Calculated properties

formula, symmetry, case, theory, remark, result, lab value
orthorhombic SnF2, -, uniaxially strained by -1% along [100], HSE06@PBE, -, calculated band gap 4.26 eV, -
Mo3Si, Fm-3m, -, PET-OMat-S (machine-learned potential), -, volume 14.9 Å³ per atom, Mo3Si (Pm-3n): volume = 14.61 Å³/atom (diffraction)
LiCaMg2, P4/mmm, +1.2% biaxial strain in the (001) plane, PBEsol, -, "density of states within about 0.2 eV of the Fermi level 0.560 states/eV per atom; energy relative to the unstrained cell 1.009 meV/atom; mean in-plane stress, positive in tension 0.505 GPa", -
Pb2TiSiO6, P4/mmm, -, PBEsol, -, calculated band gap 0.94 eV, -
ZnIn2SnO6, P-6m2, -, MACE-MPA-0 (machine-learned potential), -, formation energy -1.56 eV per atom, -
Ge2AsP, -, "two-dimensional (2D) nanosheet, +4.5% in-plane biaxial strain", LDA, doubtful, electron affinity 4.60 eV, -
Cu2CdSnO4, P312, +1% equibiaxial strain in (10-10), PBEsol, -, volume 13.9 Å³ per atom, -
C15 HfV2, Fd-3m, -1% biaxial strain in the (001) plane, LDA, -, density of states within about 0.2 eV of the Fermi level 2.028 states/eV per atom, -
ZrTiN2, P4/mmm, -, PET-MAD-S 1.6 (machine-learned potential), -, volume 11.0 Å³ per atom, -
Sc2Li2Sn, P4/mbm, -, PET-OMat-S (machine-learned potential), -, lowest optical phonon at the zone centre (negative if imaginary) 71.20 cm⁻¹, -
Sn2GeSi, P-4m2, -1.5% equibiaxial strain in (001), PBEsol, -, "energy relative to the unstrained cell 3.874 meV/atom; mean in-plane stress, positive in tension -1.498 GPa", -
Mg4SeTe3, P-4m2, "+1.5% (100) biaxial strain, out-of-plane dimension fixed", TPSS, -, "energy relative to the unstrained cell 3.647 meV/atom; mean in-plane stress, positive in tension 1.188 GPa", -